AlTi₂ (Pnma); PBEsol; mean atomic volume: 16.2 Å^3/atom
Ga₂InZn₉Ca₃ (Fmm2); SevenNet-0 (machine-learned potential); mean atomic volume: 20.0 Å^3/atom
WUC₂ (Pnma); PET-OMat-S (machine-learned potential); mean atomic volume: 12.6 Å^3/atom
ZnCaO₂ (Pnma); rigid-ion Morse (force field); mean atomic volume: 11.6 Å^3/atom
AgCd₃Ca₄ (Im3̄m); HSE06; mean atomic volume: 28.2 Å^3/atom
Sn₂Ge₃C (P3m1); MACE-MPA-0 (machine-learned potential); mean atomic volume: 22.7 Å^3/atom
TiTa4Mo5 (P4/mmm); PET-OMat-S (machine-learned potential); mean atomic volume: 16.7 Å^3/atom
Mg3N2 (R-3c); HSE06; mean atomic volume: 11.9 Å^3/atom
Ca4Bi4O8IBrCl2 (Cm); MACE-MPA-0 (machine-learned potential); mean atomic volume: 21.1 Å^3/atom
Pt₃TeSe₂S₃ (Cm); rev-vdW-DF2; mean atomic volume: 20.0 Å^3/atom
Sn₂Mg₅ (Ibam); r2SCAN; mean atomic volume: 23.1 Å^3/atom
Li2BaSrBi2 (C2/m); HSE06; mean atomic volume: 31.3 Å^3/atom
CoNbGe2 (P4/nmm); PBEsol; mean atomic volume: 14.4 Å^3/atom
Zn₂IrRuMg₂ (Pm); r2SCAN; mean atomic volume: 14.7 Å^3/atom
GaNiZr₄ (P4/mcc); r2SCAN; mean atomic volume: 19.4 Å^3/atom
Sr2PbGe2 (Cmmm); PBEsol; mean atomic volume: 28.1 Å^3/atom
AuPd₂Ca₃ (Cmmm); PBEsol; mean atomic volume: 21.5 Å^3/atom
AlAu₄ (P2₁3); EAM (force field); mean atomic volume: 17.3 Å^3/atom; vs experiment: volume = 16.59 Å³/atom (diffraction)
AlCu₂Ba (P6₃/mmc); r2SCAN+SOC; mean atomic volume: 22.9 Å^3/atom
Ba3SrO8 (Immm); r2SCAN+D3(BJ); mean atomic volume: 15.8 Å^3/atom
Cs₂As₃ (Fmmm); PBEsol+D3(BJ); mean atomic volume: 35.8 Å^3/atom
Ga₆Sc₅YO₁₈ (P3); MACE-MPA-0 (machine-learned potential); mean atomic volume: 11.5 Å^3/atom
MgBa₃Ge₂ (Ibam); r2SCAN+D3(BJ); mean atomic volume: 34.4 Å^3/atom
Ir₅Co₃Mo₈ (Fmm2); SevenNet-0 (machine-learned potential); mean atomic volume: 14.3 Å^3/atom
SrCoGe2O6 (C2/c); PET-OMat-S (machine-learned potential); mean atomic volume: 13.1 Å^3/atom
ordered WS₁.₅Se₀.₅ (P2₁/m); PET-OMAD-S+D3(BJ) (machine-learned potential); mean atomic volume: 17.2 Å^3/atom
Nb₃GeC (Cmcm); MS-B86bl; mean atomic volume: 14.7 Å^3/atom
strontium stannate (R3̄c); HSE06; mean atomic volume: 13.2 Å^3/atom; vs experiment: SrSnO3 (Pnma): volume = 13.07 Å³/atom (diffraction)
Ga₂Co₃Fe (P4/mmm); r2SCAN (remark: doubtful); mean atomic volume: 11.6 Å^3/atom
Zn₃Pt₈ (C2/m); PET-OMAD-S (machine-learned potential); mean atomic volume: 14.6 Å^3/atom
UCs₂I₆ (P3̄m1); PET-OMat-S (machine-learned potential); mean atomic volume: 51.3 Å^3/atom
BaSr2In (P4mm); r2SCAN; mean atomic volume: 47.4 Å^3/atom